compound	space group	system	experiment	theory	result
3R-MoSSe	R3m	+3% uniaxial strain along [11-20]	-	PBE+D3(BJ)	energy relative to the unstrained cell 8.846 meV/atom; uniaxial stress, positive in tension 5.100 GPa
WMoSe4	-	nanosheet, -1.2% biaxial strain in its plane	-	GFN1-xTB (tight binding)	energy relative to the unstrained cell 3.122 meV/atom; mean in-plane stress, positive in tension -1.352 N/m
ZrVTa2Ti2C6	P3m1, No. 156	-1% biaxial strain in the (0001) plane	-	PBEsol	density of states within about 0.4 eV of the Fermi level 0.308 states/eV per atom; energy relative to the unstrained cell 3.937 meV/atom; mean in-plane stress, positive in tension -6.106 GPa
TiVW2N2	C2221, No. 20	-1% biaxial strain in the (001) plane	-	LDA	volume 11.0 Å³/atom
hexagonal lanthanum oxysulfide	-	-	density 5.77 g/cm³, a = 4.049, c = 6.939 Å (diffraction)	PBEsol	density 5.915 g/cm³; mean distance to the nearest neighbour 2.520 Å; lattice constant a 4.016 Å; lattice constant c 6.871 Å; mean distance from the La site to its 4 nearest neighbours 2.402 Å
AuTe2Cl	Cmcm, No. 63	at 0.5 GPa	AuTe2Cl (Cmcm): a = 4.02, b = 11.867, c = 8.773 Å (diffraction, on the paper's own axes)	PBE	lattice constant a 4.106 Å; lattice constant b 12.38 Å; lattice constant c 8.751 Å; density 7.280 g/cm³; mean distance to the nearest neighbour 2.829 Å; shortest distance from Te to its first shell of neighbours 2.713 Å
Pt3Zn3AlIn	Amm2, No. 38	-	-	MACE-MPA-0 (machine-learned potential)	volume 15.7 Å³/atom
3R-MoSe2	R3m	+1% biaxial strain in the (0001) plane	MoSe2 (3-layer polytype, R3m): optical gap 1.51 eV (nanostructure, 2 layers, photoluminescence)	GLLB-SC	calculated band gap 1.29 eV
AgLaNb2O7	I-4m2, No. 119	at 2.5 GPa	AgLaNb2O7 (I41/acd) at ambient pressure: volume 14.63 Å³/atom (diffraction)	PET-MAD-S 1.6 (machine-learned potential)	volume 14.3 Å³/atom
Sn4GeS3Te2	Cm, No. 8	+4.5% uniaxial strain along [010], other dimensions held	-	PBEsol	mean distance to the nearest neighbour 2.812 Å; shortest distance from Te to its first shell of neighbours 2.876 Å; longest distance from Te to its first shell of neighbours 3.253 Å
copper(II) sulfate (CuSO4)	F-43m, No. 216	-	-	LDA	net magnetic moment 0.16 μB/atom
Zr4S2Se3Te3	P3m1, No. 156	-	-	rVV10	lowest optical phonon at the zone centre (negative if imaginary) 10.47 cm⁻¹
IrGe	Pnma	+0.5% biaxial strain in the (001) plane	-	PBEsol	density of states within about 0.2 eV of the Fermi level 0.568 states/eV per atom; energy relative to the unstrained cell 0.558 meV/atom; mean in-plane stress, positive in tension 1.411 GPa
In2Pd3Ge	R-3m, No. 166	-	-	PBE	formation energy -0.37 eV/atom
ZrReS4	P-6m2, No. 187	-0.5% biaxial strain in the (0001) plane	-	PBE+D3(BJ)	density of states within about 0.2 eV of the Fermi level 0.602 states/eV per atom; energy relative to the unstrained cell 0.850 meV/atom; mean in-plane stress, positive in tension -1.177 GPa
SrMn2BiO6	I4mm, No. 107	-2.4% uniaxial strain along [100]	-	r2SCAN	lattice constant c 7.855 Å; density 7.277 g/cm³; mean distance to the nearest neighbour 2.023 Å; shortest distance from Sr to its first shell of neighbours 2.666 Å; longest distance from Sr to its first shell of neighbours 2.820 Å; mean transverse strain 0.638 %
Mn2Se3O8	C2/c, No. 15	-	-	r2SCAN	net magnetic moment 0.00 μB/atom
Mg4VN4	P-43m, No. 215	-	-	WC	calculated band gap 0.00 eV
calcium carbonate (CaCO3)	Pnma, No. 62	-	-	SCAN	calculated smallest direct gap 5.373 eV
Ge3Si	R3m, No. 160	+2.4% biaxial strain in the (11-20) plane	-	PBE	energy relative to the unstrained cell 12.43 meV/atom; mean in-plane stress, positive in tension 3.402 GPa
orthorhombic SiSe2	Ibam	-1.5% biaxial strain in the (001) plane	unstrained SiSe2 (Ibam): volume 28.28 Å³/atom (diffraction)	CHGNet 0.3.0+D3(BJ) (machine-learned potential)	volume 25.3 Å³/atom
sodium niobate (NaNbO3)	Pm-3m, No. 221	-	optical gap 3.29 eV (cubic, powder, polymerised gel synthesis, UV-visible absorption)	TASK	calculated band gap 2.51 eV
tantala (Ta2O5)	Pmm2, No. 25	-3.6% uniaxial strain along [010], other dimensions held	unstrained Ta2O5 (Amm2): band gap 4.0 eV (powder, diffuse reflectance)	PBEsol	calculated smallest direct gap 2.677 eV
TiMoSe4	P-3m1, No. 164	-	-	vdW-DF-C09	density of states within about 0.2 eV of the Fermi level 0.367 states/eV per atom